Computed values

GFN1-xTB (tight binding) gives ordered Ga0.8Al0.2As (I-4) a bulk modulus B of 51 GPa.
DFT (PBEsol) predicts that TiSi4C5 (I-4) has a ΔEf of -0.2 eV atom⁻¹.
DFT (PBEsol) gives Fr2CdTe2 (Ibam) a calculated lowest direct band-gap energy E_dir of 1.685 eV.
hybrid DFT (HSE06) predicts that Pb3SnS4 (R-3m) has a lattice parameter a of 4.193 Å, a cell parameter along the c axis of 41.09 Å, a crystallographic density Dx of 6.914 g/cm³ and a mean nearest-neighbour distance of 2.957 Å.
rVV10 gives SnSe (P3m1) (in the GeSe lattice) (remark: doubtful: it relaxed to a cell whose proportions differ from the given one's by over 8%) a near-Fermi-level density of states (DOS, window half-width ≈ 0.2 eV) of 0.146 states/eV per atom.
DFT (r2SCAN) predicts that TiO2 (Pnma) has a crystallographic density Dx of 4.533 g/cm³, a mean nearest-neighbour distance of 1.910 Å, a lattice parameter a of 9.976 Å, a length of lattice vector b of 3.230 Å, a cell parameter along the c axis of 3.631 Å and a ⟨dNN⟩ (Ti site, 7-fold coordination) of 2.037 Å. Experiment gives it a density of 3.87 g/cm³ (TiO2-R (ramsdellite)) and a = 9.459, b = 2.958, c = 4.902 Å (diffraction, on the paper's own axes).
r2SCAN+D4 predicts that InSbO3 (Pna21) has a ⟨ε∞⟩ of 4.008 and a mean long-wavelength refractive index of 2.002.
HISS gives Ag4Ti2S2Te3Se (P1) a V/N of 27 Å³/atom.
DFT (LDA) predicts that Cd2PbSSeTe (I4mm) has a V/N of 24 Å³/atom.
hybrid DFT (HSE06) predicts that Ga3NPSb (P3m1) (under +1.5% shear between [0001] and [11-20]) has a near-Fermi-level density of states (DOS, window half-width ≈ 0.2 eV) of 0.080 states/eV per atom, a strain energy of 0.516 meV per atom and a σ_shear of 0.558 GPa.
PET-OMAD-S (machine-learned potential) predicts that Ta2Si (I4/mcm) has a G_VRH of 91.18 GPa, a Hill-averaged Young's modulus of 236.2 GPa, an elastic stiffness constant C11 of 293.6 GPa, an elastic stiffness constant C12 of 155.2 GPa, an elastic stiffness constant C13 of 142.5 GPa and an elastic stiffness constant C33 of 263.9 GPa.
hybrid DFT (HSE06) predicts that ScTaO4 (C2/c) ((001) in-plane biaxial strain of -3.6%, no out-of-plane cell relaxation) has a mean nearest-neighbour distance of 1.917 Å, a min. Sc–1NN distance of 2.079 Å and a maximum distance from Sc to its first-shell neighbors of 2.297 Å.